DFT results

tetragonal HfSnO4 in P-4m2, No. 115 by PBE (remark: doubtful: it includes the strain energy of another functional's geometry) -> formation energy -2.44 eV/atom
monoclinic Y3In3AlGaN8 in Cm, No. 8, +1.2% strain applied along the [001] axis by LDA -> longest distance from Al to its first shell of neighbours 2.406 Å, mean transverse strain -0.331 %
orthorhombic Cu3NbSe2S2 in Cmm2, No. 35 by r2SCAN (remark: doubtful) -> electron effective mass 1.11 m_e
hexagonal TiS in P63/mmc, No. 194, +1.5% strain applied along the [11-20] axis by vdW-DF-C09 -> volume 14.6 Å³/atom [measured: unstrained TiS (P63/mmc): volume = 15.18 Å³/atom (diffraction)]
GaAl2N3 in P3m1, +1.5% biaxial strain in the (10-10) plane by HSE06@PBE -> calculated smallest direct gap 4.042 eV [measured: GaAl2N3 (alloy, P63mc): band gap = 4.87 eV (film, optical transmittance and reflectance)]
rhombohedral YAlN2 in R-3m, No. 166, under 12 GPa by PBEsol -> hole mass (harmonic mean over directions) 0.448 m_e
fluorite-type CoSi2 in Fm-3m, No. 225 by SevenNet-0 (machine-learned potential) -> volume 12.9 Å³/atom [measured: volume = 12.87 Å³/atom (diffraction)]
Zn2TeSe in P-4m2, +0.5% biaxial strain in the (100) plane by PBE -> volume 26.6 Å³/atom